Simulation summary

When Lu<sub>3</sub>NiGa<sub>2</sub>Al<sub>3</sub> (P-62m, no. 189) is calculated with SevenNet-l3i5 (machine-learned potential), the elastic constant C44 is 45.33 GPa, the Poisson's ratio (Hill average) is 0.325, the longitudinal speed of sound in a polycrystal is 4.135 km/s, the transverse speed of sound in a polycrystal is 2.107 km/s and the elastic Debye temperature is 264.5 K.
When InGa<sub>3</sub>Al<sub>2</sub>N<sub>6</sub> (C222, no. 21) (-3% (001) biaxial strain) is calculated with DFT (LDA), the volume is 11.1 Å³/atom.
When Cu5Ir (P4/mmm) is calculated with DFT-PBEsol, the energy of formation is 0.09 eV/atom.
When Sr<sub>2</sub>YO<sub>3</sub> (P-3m1, no. 164) (P-3m1-ordered, unlike-pair fraction 17%) is calculated with DFT-r2SCAN, the density is 5.454 g/cm³, the mean distance to the nearest neighbour is 2.487 Å, the lattice constant a is 3.540 Å and the lattice constant c is 17.52 Å.
When Cs<sub>4</sub>SrCaMg<sub>2</sub>Bi<sub>4</sub> (P1, no. 1) is calculated with SevenNet-0 (machine-learned potential) (remark: doubtful: it relaxed to a cell whose proportions differ from the given one's by over 8%), the bulk modulus is 15 GPa.
We ran r2SCAN+D3(BJ)-ATM on Bi<sub>2</sub>SbGaS<sub>6</sub> (R3m, no. 160) and found that its energy of formation is -0.46 eV/atom.
When VInSbF<sub>6</sub> (P3, no. 143) (↑↑↓) is calculated with DFT-PBEsol, the largest spin moment on one atom is 2.121 μB and the energy relative to the parallel start is -0.042 meV per V atom.
When Nb<sub>3</sub>Cu (Cmmm, no. 65) is calculated with DFT-r2SCAN, the bulk modulus is 170 GPa.
We ran DFT-PBEsol on Si (P4<sub>3</sub>2<sub>1</sub>2, no. 96) and found that its calculated smallest direct gap is 1.328 eV. As measured, Si (Fd-3m) has a smallest direct gap of 3.29 eV (at 300 K, by electroreflectance, on a single crystal).
We ran SevenNet-0 (machine-learned potential) on Ca6In2O (Fm-3m) and found that its lowest optical phonon at the zone centre (negative if imaginary) is 44.90 cm⁻¹.
When SbBN<sub>2</sub> (P2<sub>1</sub>/m, no. 11) is calculated with r2SCAN+D3(BJ) (remark: doubtful), the energy of formation is 0.37 eV/atom.
When Li<sub>2</sub>MgCdSb<sub>2</sub> (P-4m2, no. 115) (constrained to the Li<sub>2</sub>MgCdBi<sub>2</sub> lattice) is calculated with DFT-r2SCAN, the elastic Debye temperature is 269.5 K.
We ran DFT (LDA) on UOsGa<sub>5</sub> (P4/mmm, no. 123) and found that its density of states within about 0.4 eV of the Fermi level is 0.831 states/eV per atom and its largest spin moment on one atom is 1.208 μB.
We ran BLYP+D3(BJ) on CsAuC2 (P42/mmc) and found that its mean electron mass is 0.34 m_e.
When MgZn<sub>2</sub>O<sub>3</sub> (P3m1, no. 156) (+2.4% uniaxial strain parallel to [11-20]) is calculated with DSH, the calculated smallest direct gap is 4.399 eV. In experiments on MgZn2O3 (alloy, P63mc), the band gap is 3.99 eV (film, optical transmission).
We ran DFT-HSE06 on NbRuFeIn (F-43m) and found that its calculated band gap is 0.90 eV.